According to HSE06, orthorhombic N2 Na3 O2 Re1 (space group No. 42) has a calculated lowest direct bandgap of 3.94 eV.

According to HSE06, K2TaO2(PO4) (space group Pnma) has a calculated lowest direct bandgap of 5.02 eV.

According to HSE06, cubic F6 Li1 Rb2 Y1 (space group No. 225) has a calculated lowest direct bandgap of 9.22 eV, a density ρ of 3.97 g/cm³ and a signed distance to the hull of all other phases (positive above) of 33 meV atom⁻¹.

At the HSE06 level, monoclinic Ge2HBr·2H2O (space group No. 8) shows a calculated lowest direct bandgap of 1.36 eV.

At the HSE06 level, monoclinic O6 S1 Sb2 (space group No. 5) shows a calculated lowest direct bandgap of 5.52 eV.

According to HSE06, rhombohedral Cl4 Cs3 Tl1 (space group No. 160) has a calculated lowest direct bandgap of 4.77 eV.

At the r2SCAN level, tetragonal S4 Sc1 Ta1 (space group No. 82) shows a calculated lowest direct bandgap of 2.64 eV.

At the HSE06 level, trigonal Ca1 I6 Pb2 (space group No. 162) shows a calculated lowest direct bandgap of 3.41 eV.

According to HSE06, CuNbO3 (space group R3c) has a calculated lowest direct bandgap of 1.84 eV. Experiment gives CuNbO3 (C2/m) a smallest direct gap of 2.09 eV (powder, diffuse reflectance).

According to HSE06, TlInSe2 (space group R-3m) has a calculated lowest direct bandgap of 1.09 eV. In the lab, TlInSe2 (TlSe type, I4/mcm) shows a smallest direct gap of 1.36 eV (single crystal, forbidden direct transition fit, optical absorption).

According to HSE06, tetragonal HZO (HfZrO4) (space group No. 115) has a calculated lowest direct bandgap of 6.04 eV.

At the r²SCAN+rVV10 level, HgCdSiSe4 (space group I-4) shows a calculated lowest direct bandgap of 1.63 eV.